Computed values

| Crystal | Space group | Case | experiment | Method | Remark | Result |
|---|---|---|---|---|---|---|
| K2MgC2O6 | R-3m | - | - | PBEsol0 | - | calculated lowest direct bandgap 6.898 eV |
| Cu2InGaSe2S2 | No. 42 | - | Cu2InGaSe2S2 (alloy, I-42d): band gap 1.56 eV (nanostructure, 295 K, optical absorption) | r²SCAN | - | calculated lowest direct bandgap 0.380 eV |
| CuInTe2 | No. 31 | - | CuInTe2 (I-42d): band gap 0.95 eV | PBE0-1/3 | - | calculated lowest direct bandgap 1.430 eV |
| NaScW2O8 | No. 82 | - | - | MS-B86bl | - | calculated lowest direct bandgap 3.520 eV |
| Y2AlN3 | No. 164 | - | - | HSE03 | - | calculated lowest direct bandgap 2.342 eV |
| Ba4BiTeSBr | I-4m2 | - | - | r²SCAN | - | calculated lowest direct bandgap 0.875 eV |
| Mg2Zn4Se4STe | No. 1 | - | - | HSE06 | - | calculated lowest direct bandgap 2.782 eV |
| In4BPAs4 | No. 44 | - | - | HISS | doubtful | calculated lowest direct bandgap 0.590 eV |
| CdZn3Se2Te2 | Pm | -3.6% biaxial strain in the (010) plane | - | HSE06 | - | calculated lowest direct bandgap 1.482 eV; energy relative to the unstrained structure 21.58 meV atom⁻¹; half-trace of the in-plane stress tensor (compression negative) -3.520 GPa |
| SrCO3 | R3m | -0.75% biaxial strain in the (11-20) plane | - | HSE06 | - | calculated lowest direct bandgap 6.513 eV; energy relative to the unstrained structure 0.739 meV atom⁻¹; half-trace of the in-plane stress tensor (compression negative) -0.845 GPa |
| pyrite-type PtAs2 | - | - | - | HISS+SOC | - | calculated lowest direct bandgap 1.850 eV |
| In7P5As2 | No. 160 | - | - | HSE03 | - | calculated lowest direct bandgap 0.716 eV |
| KRbPdO2 | No. 12 | - | - | M08-HX | - | calculated lowest direct bandgap 6.531 eV |
| Al5P4Sb | No. 82 | (001) plane strained biaxially by -4.5%, remaining dimensions unchanged | - | B1WC | - | calculated lowest direct bandgap 2.039 eV |
| SbS2 | No. 5 | - | - | DSH | - | calculated lowest direct bandgap 1.782 eV |
| CdO | No. 160 | - | CdO (cubic, Fm-3m): smallest direct gap 2.27 eV | LAK | - | calculated lowest direct bandgap 0.268 eV |